hafnium nitride iodide, 2D sheet, with -2% equibiaxial strain applied in the sheet plane by revPBE -> ionization energy 4.43 eV
FeNiB$_{2}$ (Pmc2$_{1}$), (010) surface, 3.9 Å thick film by DFT (PBEsol) (remark: doubtful) -> electronic DOS in a window of about ±0.2 eV centered on the Fermi energy 1.120 states/eV per atom
CdZn$_{2}$S$_{3}$ (I-4m2), (100) surface, 7.9 Å thick film by CHGNet 0.3.0 (machine-learned potential) -> γ$_{surf}$ 0.31 J m⁻²
titanium monosilicide (Cmmm), (010) surface, 8.4 Å thick film by DFT (PBE) -> nearest-neighbor distance averaged over all atoms 2.642 Å, separation of the film's two opposite outermost atomic planes 6.279 Å, separation of the closest pair of atoms 2.641 Å
α-gallium sesquioxide (R-3c), (0001) surface, 11.2 Å thick film by HSE06@PBE -> electron affinity (EA) 3.45 eV; vs measured: Ga2O3 (β): electron affinity = 4 eV (bulk)
θ-tantalum(III) nitride, neutral nitrogen-site vacancy, 36-atom host supercell, Ta-rich regime by MACE-MPA-0 (machine-learned potential) -> energy of formation 1.45 eV
LaRu$_{3}$SiSb (P-6m2) by DFT (PBEsol) -> electronic DOS in a window of about ±0.2 eV centered on the Fermi energy 0.828 states/eV per atom
gallium monoselenide (C2/m), 2D sheet, N = 2 layers by PET-MAD-S 1.6+D3(BJ) (machine-learned potential) -> energy of cleavage 0.25 J m⁻²
ZrSeTe (P3m1), 2D sheet, N = 2 layers by PBE+D3(BJ) -> energy of cleavage 0.51 J m⁻²
B4 zinc monoxide, (10-10) surface, 5.6 Å thick film by Tersoff (force field) -> γ$_{surf}$ 0.59 J m⁻²
PtHgSn (F-43m), (110) surface, 9.1 Å thick film by DFT (PBEsol) -> electronic DOS in a window of about ±0.2 eV centered on the Fermi energy 0.487 states/eV per atom
ZrSnSi$_{2}$O$_{8}$ (Immm) by RPBE -> average volume per atom 10.7 Å³/atom
Hf5N5O2 (C2/m), neutral N vacancy (site 2 of 3), 36-atom cell, from the pure elements by DFT (PBE) (remark: doubtful) -> energy of formation 3.23 eV
PbSi5C6 (P31m), (10-10) surface, 4.8 Å film by HSE06@PBE -> ionization energy 5.87 eV
In$_{3}$AlAs$_{4}$ (R3m), neutral aluminum-on-arsenic antisite (site 4 of 4), 32-atom supercell, elemental reference states by DFT (PBEsol) -> energy of formation 2.04 eV
Ga5P2As3 (R3m) by PBE+D3 -> calculated lowest direct band-gap energy E$_{dir}$ 0.728 eV; vs measured: GaAs0.6P0.4 (alloy, F-43m): band gap = 1.91 eV (300 K)
TiSnTe$_{4}$ (Imma), (110) surface, 8.5 Å thick film by PET-OMAD-S (machine-learned potential) -> γ$_{surf}$ 0.26 J m⁻²
HfGeSi$_{4}$N$_{8}$ (Pm) by GFN1-xTB (tight binding) -> bulk modulus B$_{0}$ 125 GPa
GaAl$_{2}$P$_{2}$As (Imm2), (010) surface, 5.9 Å thick film by PBE+D3(BJ) (remark: doubtful: it includes the strain energy of another functional's geometry) -> γ$_{surf}$ 1.23 J m⁻²
Ga2AlAs3 (Imm2), (100) surface, 10.0 Å film by DFT (PBE) -> electron affinity (EA) 4.23 eV
tin monocarbide (P6$_{3}$mc), nitrogen-for-carbon substitution (site 2 of 2), 6.25% N doping by DFT (r2SCAN) -> calculated widest band gap in the vicinity of the Fermi level 0.457 eV, calculated energy separation between the highest filled and lowest empty states 0.000 eV
RuNiAl4 (R-3m), (11-20) surface, 8.1 Å film by DFT (PBEsol) -> γ$_{surf}$ 1.58 J m⁻²
GaAlNP (P3m1), (11-20) surface, 5.3 Å thick film by DFT (LDA) -> electron affinity (EA) 4.66 eV
Zr$_{4}$TaC$_{5}$ (I4/mmm) by rev-vdW-DF2 -> electronic DOS in a window of about ±0.2 eV centered on the Fermi energy 0.201 states/eV per atom